Computed values

1. SnCl2 [P21/m]: TM computed bandgap 2.96 eV; vs lab value: SnCl2 (Pnma): band gap = 3.9 eV (300 K, diffuse reflectance)
2. KNO₂ [Amm2]: HSEsol computed bandgap 4.04 eV
3. FH₂K₃ [I4/mmm]: HSE06 computed bandgap 5.08 eV
4. ordered Hg₀.₂Cd₀.₈S₀.₂Te₀.₈ [R3m], -0.8% biaxial strain in the (0001) plane: r2SCAN computed bandgap 0.28 eV
5. CaLi₂Rb₂Se₄Zn [C222], +2.25% shear strain between [010] and [001]: r2SCAN computed bandgap 2.64 eV
6. AsBa₃ISe₂Sr [Pm]: B3LYP computed bandgap 1.60 eV
7. CCdN₂ [R3̄m], -0.8% biaxial strain in the (11-20) plane: HSE06 computed bandgap 3.62 eV
8. alpha-Co [P6₃/mmc], +1% uniaxial strain along [1-100]: HSE06 (remark: doubtful: the cell isn't fully relaxed) computed bandgap 0.00 eV; vs lab value: unstrained Co (P63/mmc): band gap = 0 eV (a metal, no gap)